| Compound | Space group | System | Theory | Remark | Average volume per atom [Å3/atom] | experiment |
|---|---|---|---|---|---|---|
| Hf6AuSn | Pm-3 | - | r²SCAN | - | 20.8 | - |
| Ga3Al2P2Sb3 | R3m | biaxially strained by +1% in the (0001) plane | PET-OMAD-S (machine-learned potential) | - | 25.3 | - |
| Ru2CoCu | R-3m | - | HSE | doubtful | 13.1 | - |
| MgTe | R-3m | - | PET-OMAD-S+D3(BJ) (machine-learned potential) | - | 29.9 | MgTe (P63mc): volume 32.42 Å³/atom (diffraction) |
| chalcopyrite CuGaSe2 | I-42d | +0.8% strain applied along the [100] axis | r2SCAN+D3(BJ)-ATM | - | 21.6 | unstrained CuGaSe2 (I-42d): volume 21.76 Å³/atom (293 K, diffraction) |
| RbMgSbCl6 | P312 | - | r²SCAN | - | 31.8 | - |
| InLa2Zn3Al4 | P-4m2 | - | GGA-PBEsol | - | 20.2 | - |
| LaYGaAl | F-43m | - | PBEsol+SOC | - | 24.1 | - |
| rock-salt NbC | Fm-3m | - | DFT-LDA | - | 11.0 | volume 11.16 Å³/atom (diffraction) |
| TiSi3C4 | P3m1 | +1.6% strain applied along the [1-100] axis | GFN1-xTB (tight binding) | - | 11.4 | - |
| Ba2SrLa4O9 | R3 | - | PBEsol+D3 | - | 18.7 | - |
| GaN | R3m | - | CAM-B3LYP | - | 11.3 | GaN (P63mc): volume 11.52 Å³/atom (diffraction) |